First-principles data

compound & space group & system & theory & result & lab value \\
\hline
rubidium strontium fluoride & R3c & - & r2SCAN meta-GGA & formation energy -3.65 eV/atom & - \\
Co$_4$NaS$_4$ & #87 & - & DFT (PBE) & magnetic moment 0.00 μB/atom & - \\
RbAlF4 & P4/mmm & - & AFQMC on the volume (with the RPA's size correction and r²SCAN+rVV10's curve) & volume by AFQMC 14.04 Å³ per atom; bulk modulus by AFQMC 63 GPa & volume 14.07 Å³/atom (diffraction) \\
LiAlC & F-43m & - & r²SCAN+rVV10 & formation energy -0.21 eV/atom & - \\
silver yttrium magnesium telluride (Ag$_2$Y$_2$MgTe$_5$) & R3m & - & HSE06 hybrid DFT & calculated least direct gap 2.25 eV & - \\
CrTi2O6 & P42/mnm & - & DFT (PBE) & formation energy -2.60 eV/atom & - \\
lutetium thorium sulfide (Lu$_2$ThS$_4$) & P2/m & - & PBEsol, Reuss's bound at 300 K & Reuss bulk modulus at 300 K by PBEsol 76 GPa & - \\
Ag2ReI6 & R-3 & transition: Néel & r²SCAN+rVV10 fit to orders & Curie-Weiss temperature by the fit to orders -222 K & - \\
Mn2GaC MAX phase & P63/mmc & - & r2SCAN meta-GGA & density 7.05 g/cm³; energy above competing phases -21 meV/atom; cohesive energy 4.40 eV/atom; states at Fermi level 0.39 per eV per atom & density 6.96 g/cm³ (theoretical density from lattice parameters) \\
hafnium copper telluride (Hf$_5$CuTe$_2$) & I4/mcm & - & r²SCAN+rVV10 & volume 20.0 Å³/atom & - \\
chromous chloride & P2$_1$/c & - & r²SCAN+U & largest atomic moment 3.46 μB; magnetisation 0.64 T; lead of parallel spins over the best other order 3 meV per magnetic atom & CrCl2 (distorted rutile, Pnnm): ordered moment 3.86 μB (for Cr) \\
Cs2PbMnF6 & R-3m & - & r²SCAN+U & largest atomic moment 4.25 μB; magnetisation 0.00 T; lead of parallel spins over the best other order -7 meV per magnetic atom & - \\